HISS gives CuPt2Y (P4/mmm) (with the lattice vectors of YPt2Pd) a computed band gap of 0.00 eV.
AM05 predicts that Nb2Se5 (Fdd2) has a computed band gap of 0.00 eV.
rev-vdW-DF2 predicts that Sn2PbGeSe8 (P2/m) has a computed band gap of 0.00 eV.
HSE06 gives HfLa2O6Zn (R-3) a computed band gap of 6.06 eV.
HSE06 gives AlAuCuHf (F-43m) a computed band gap of 0.00 eV.
HSE06 predicts that In3GaP3As (Cm) has a computed band gap of 1.13 eV.
revPBE0 gives Ge3Ni2O8 (C2/m) a computed band gap of 4.84 eV.
DD-RSH-CAM gives Ga4Al2P3As3 (P-4m2) (+4.5% uniaxial strain along [100]) a computed band gap of 1.66 eV.
RS-DDH gives ordered InP0.8Sb0.2 (Cm) a computed band gap of 0.54 eV.
WC gives CaCuSn (P4/nmm) a computed band gap of 0.00 eV.
HSE06 gives Al2As2GaSb (I-4m2) (+2.25% [100] uniaxial strain, lateral dimensions fixed) a computed band gap of 1.47 eV.
PBEsol gives P2ReV (P-3m1) a computed band gap of 0.00 eV.
HISS+SOC predicts that B2Hf2W (P4/mbm) (with the lattice vectors of Ta2WB2) has a computed band gap of 0.00 eV.
HSE06 gives ordered GaAs0.8Sb0.2 (R3m) a computed band gap of 0.41 eV.
HSE06 predicts that C3GeSi2 (P3m1) (with the lattice vectors of TiSi2C3) has a computed band gap of 2.42 eV.
rev-vdW-DF2 predicts that Mo4Ta (I4/mmm) has a computed band gap of 0.00 eV.
DD-r²SCANH gives ordered Cd0.5Zn0.5Se0.5Te0.5 (I212121) (at 8 GPa) a computed band gap of 2.19 eV.
HSE06 predicts that LaSe2 (C2/m) has a computed band gap of 2.00 eV. Experiment gives LaSe2 (P21/c) a band gap of 1.06 eV (film, optical transmission).
HSE06 gives NaGaAs (C2/m) a computed band gap of 0.64 eV.
OFR2 predicts that CoGa3Ni2 (P4/mmm) (at 2 GPa) has a computed band gap of 0.00 eV.
optB88-vdW predicts that Al5AsN2P2 (R3m) (-2% axial strain in the [1-100] direction) has a computed band gap of 0.00 eV.
r²SCANh predicts that GeO3Zn (Amm2) has a computed band gap of 2.99 eV.
DD-r²SCANH predicts that SiHF3 (Cmc21) (at 3 GPa) has a computed band gap of 13.78 eV.
optPBE-vdW gives Cs2Cu2Cl2IBr (Amm2) (+3% uniaxial strain along [001]) a computed band gap of 1.65 eV.